{"compound": "Cd2HgZnS4", "space_group": "No. 156", "system": "biaxially strained by -1.6% in the (0001) plane", "method": "PBE", "direction-averaged hole mass m_h (harmonic mean) [m₀]": 0.280, "total energy per atom referenced to zero strain [meV atom⁻¹]": 3.947, "average in-plane stress (tensile positive) [GPa]": -1.513}
{"compound": "GeSiO4", "space_group": "No. 65", "system": "uniaxial [100] strain of +1.6%", "method": "PBE+D3", "direction-averaged hole mass m_h (harmonic mean) [m₀]": 1.393, "total energy per atom referenced to zero strain [meV atom⁻¹]": 3.080, "axial stress under uniaxial loading (tensile positive) [GPa]": 6.816}
{"compound": "WMoS4", "space_group": "No. 187", "method": "MS2", "direction-averaged hole mass m_h (harmonic mean) [m₀]": 0.677}
{"compound": "K2Zn6O7", "space_group": "No. 136", "system": "biaxially strained by -1.5% in the (100) plane", "method": "r2SCAN", "remark": "doubtful", "direction-averaged hole mass m_h (harmonic mean) [m₀]": 1.407}
{"compound": "In3GaAl2N6", "space_group": "No. 8", "system": "biaxially strained by +2.4% in the (001) plane", "method": "PBEsol", "direction-averaged hole mass m_h (harmonic mean) [m₀]": 0.356, "total energy per atom referenced to zero strain [meV atom⁻¹]": 11.82, "average in-plane stress (tensile positive) [GPa]": 6.022}
{"compound": "YScGa2O6", "space_group": "No. 164", "system": "ε_biax = +3% in the (10-10) plane, all other strains zero", "method": "PBEsol", "direction-averaged hole mass m_h (harmonic mean) [m₀]": 1.191, "total energy per atom referenced to zero strain [meV atom⁻¹]": 24.27, "average in-plane stress (tensile positive) [GPa]": 10.82}
{"compound": "Zr3Si3N8", "space_group": "No. 174", "system": "same cell size and shape as Ge3Si3N8", "method": "PBEsol", "direction-averaged hole mass m_h (harmonic mean) [m₀]": 0.692}
{"compound": "calcite-type zinc carbonate", "system": "pressurized to 5 GPa", "method": "PBEsol", "direction-averaged hole mass m_h (harmonic mean) [m₀]": 1.624}
{"compound": "Li2SbNbO6", "space_group": "No. 38", "method": "PBE", "direction-averaged hole mass m_h (harmonic mean) [m₀]": 2.551}
{"compound": "AlB5N6", "space_group": "No. 189", "method": "PBE+D3(BJ)", "direction-averaged hole mass m_h (harmonic mean) [m₀]": 0.922}
{"compound": "ZrSiC2", "space_group": "No. 186", "system": "biaxially strained by +1.5% in the (0001) plane", "method": "GLLB-SC", "direction-averaged hole mass m_h (harmonic mean) [m₀]": 0.945}
{"compound": "K2Hg3Si2S8", "space_group": "No. 5", "method": "PBEsol", "direction-averaged hole mass m_h (harmonic mean) [m₀]": 0.762}
{"compound": "Ca2TiGeO6", "space_group": "No. 146", "method": "PBEsol+U", "remark": "doubtful", "direction-averaged hole mass m_h (harmonic mean) [m₀]": 2.634}
{"compound": "HfZr3O8", "space_group": "No. 25", "system": "[100], [010] shear strain component = +6.75%", "method": "PBEsol", "remark": "doubtful", "direction-averaged hole mass m_h (harmonic mean) [m₀]": 1.193}
{"compound": "HgZn4S5", "space_group": "No. 160", "system": "[0001], [11-20] shear strain component = +1.2%", "method": "PBEsol", "direction-averaged hole mass m_h (harmonic mean) [m₀]": 0.437, "total energy per atom referenced to zero strain [meV atom⁻¹]": 0.227, "τ [GPa]": 0.307}
{"compound": "cubic perovskite PZO", "method": "PBE", "remark": "doubtful", "direction-averaged hole mass m_h (harmonic mean) [m₀]": 1.633}
{"compound": "CsO3Cl", "space_group": "No. 31", "system": "biaxially strained by +3% in the (100) plane", "method": "PBE", "remark": "doubtful", "direction-averaged hole mass m_h (harmonic mean) [m₀]": 7.369}
{"compound": "Ag2PbSnSe4", "space_group": "No. 82", "system": "[110], [001] shear strain component = +3.38%", "method": "PBE+D3(BJ)", "remark": "doubtful", "direction-averaged hole mass m_h (harmonic mean) [m₀]": 0.742}
{"compound": "orthorhombic germanium monosulfide", "system": "uniaxial [001] strain of -1%", "method": "LDA", "remark": "doubtful: the k-points may have missed a band edge, or a crossing of bands", "direction-averaged hole mass m_h (harmonic mean) [m₀]": 0.363, "experiment": "unstrained GeS (orthorhombic layered, Pnma): hole mass = 1.59 m_e (along b, 77 K, ARPES)"}
{"compound": "TaVMoO8", "space_group": "Cm", "system": "-4.5% biaxial strain in the (100) plane, other dimensions held", "method": "r2SCAN", "direction-averaged hole mass m_h (harmonic mean) [m₀]": 1.971, "total energy per atom referenced to zero strain [meV atom⁻¹]": 69.59, "average in-plane stress (tensile positive) [GPa]": -20.51}
{"compound": "PbFBr", "space_group": "No. 129", "system": "same cell size and shape as PbFCl", "method": "WC", "direction-averaged hole mass m_h (harmonic mean) [m₀]": 0.949}
{"compound": "In3GaSe2S2", "space_group": "No. 156", "system": "biaxially strained by +3% in the (0001) plane", "method": "r²SCAN+D3(BJ)", "direction-averaged hole mass m_h (harmonic mean) [m₀]": 0.284}
{"compound": "GaAlAsSb", "space_group": "No. 160", "method": "revTPSS", "direction-averaged hole mass m_h (harmonic mean) [m₀]": 0.112}
{"compound": "1:2 ordered perovskite barium magnesium niobate", "system": "pressurized to 5 GPa", "method": "r2SCAN", "remark": "doubtful", "direction-averaged hole mass m_h (harmonic mean) [m₀]": 1.263}